Calculated properties

* CsKO$_{2}$Tl$_{2}$ (Cm, No. 8): DFT (PBEsol) average volume per atom 25.8 Å^3/atom
* NZr (P-62m, No. 189): r2SCAN meta-GGA average volume per atom 13.2 Å^3/atom; vs expt.: NZr (Fm-3m): volume = 11.99 Å³/atom (diffraction)
* BiIn$_{2}$Se (R-3m, No. 166): r2SCAN meta-GGA average volume per atom 27.9 Å^3/atom
* MgCd2ZnTe4 (R3m): HSE03 average volume per atom 33.5 Å^3/atom
* Sr4ZnCd (Cmmm): r2SCAN+SOC average volume per atom 39.0 Å^3/atom
* Al$_{2}$GaP$_{3}$ (I-4m2, No. 119), under biaxial strain of -2% in the (001) plane: PET-MAD-S 1.6+D3(BJ) (machine-learned potential) average volume per atom 19.7 Å^3/atom
* SrZnO2 (R-3m), +2.4% biaxial strain in the (0001) plane: rigid-ion Morse (force field) (remark: doubtful: it relaxed to a cell whose proportions differ from the given one's by over 8%) average volume per atom 20.4 Å^3/atom; vs expt.: unstrained SrZnO2 (Pnma): volume = 13.90 Å³/atom (diffraction)
* NbSi$_{2}$Ti$_{2}$ (P4/mbm, No. 127): SevenNet-l3i5 (machine-learned potential) average volume per atom 15.7 Å^3/atom
* AsIS (P2$_{1}$/m, No. 11): PBEsol+D3(BJ) average volume per atom 26.3 Å^3/atom
* Hf$_{2}$S$_{4}$Te$_{2}$Zr (P3m1, No. 156), pressurized to 2 GPa: rVV10 average volume per atom 24.3 Å^3/atom
* Mg$_{2}$N$_{3}$V (C2/c, No. 15): r2SCAN meta-GGA average volume per atom 11.1 Å^3/atom
* A15 SnTa$_{3}$, under biaxial strain of -3.6% in the (001) plane: DFT-LDA average volume per atom 17.0 Å^3/atom; vs expt.: unstrained SnTa3 (Pm-3n): volume = 18.36 Å³/atom (diffraction)
* CaN$_{2}$O$_{4}$Ta$_{2}$Zn (I-42m, No. 121): mBEEF average volume per atom 11.7 Å^3/atom
* BGa$_{2}$P$_{3}$ (P3m1, No. 156): PET-OMat-S (machine-learned potential) average volume per atom 17.7 Å^3/atom
* FHS (P2$_{1}$2$_{1}$2$_{1}$, No. 19): rVV10 (remark: doubtful: it relaxed to a cell whose proportions differ from the given one's by over 8%) average volume per atom 12.3 Å^3/atom
* ZrTiNi (P4/nmm): r2SCAN meta-GGA average volume per atom 16.4 Å^3/atom
* AgCu$_{6}$Ge (P-6m2, No. 187): r2SCAN meta-GGA average volume per atom 12.6 Å^3/atom
* LaN$_{2}$ (C2/c, No. 15): GAM average volume per atom 15.6 Å^3/atom
* Cd$_{4}$S$_{2}$SeTe (Cm, No. 8): Stillinger-Weber (force field) average volume per atom 27.7 Å^3/atom
* Bi$_{2}$KLiMg$_{2}$ (P4mm, No. 99): r2SCAN meta-GGA average volume per atom 31.6 Å^3/atom
* Ga$_{2}$SiTe (I-42d, No. 122), uniaxially strained by -1% along [001]: DFT (PBEsol) average volume per atom 25.4 Å^3/atom
* Ge$_{6}$IrPtSr$_{2}$ (Amm2, No. 38): SG4 average volume per atom 20.0 Å^3/atom
* CaIrRuSi$_{2}$ (I-4m2, No. 119): MS1 average volume per atom 16.7 Å^3/atom
* Ag$_{2}$GaInTe$_{4}$ (I-4, No. 82), pressurized to 4 GPa: r2SCAN meta-GGA average volume per atom 30.0 Å^3/atom
* AgHfPd$_{3}$Zr (Imm2, No. 44): AM05 average volume per atom 16.9 Å^3/atom
* In2Sc2Zr (I4/mmm): HSE06 hybrid DFT average volume per atom 23.7 Å^3/atom
* Ca$_{6}$Se$_{8}$Zr (Fm-3m, No. 225): DFT (PBEsol) average volume per atom 26.3 Å^3/atom
* antiperovskite InNSc$_{3}$, uniaxially strained by -3.6% along [110]: optB88-vdW average volume per atom 17.3 Å^3/atom; vs expt.: unstrained InNSc3 (Pm-3m): volume = 17.60 Å³/atom (diffraction)
* GeRuSi (P-62m, No. 189): PET-OMat-S (machine-learned potential) average volume per atom 14.9 Å^3/atom
* Ga$_{2}$InN$_{4}$Sb (R3m, No. 160): AM05 average volume per atom 13.8 Å^3/atom
* Au$_{3}$Sb (I4/mmm, No. 139): DFT (PBEsol) average volume per atom 18.8 Å^3/atom
* Al$_{3}$CuLa$_{2}$ (P3m1, No. 156): HSE06 hybrid DFT average volume per atom 24.0 Å^3/atom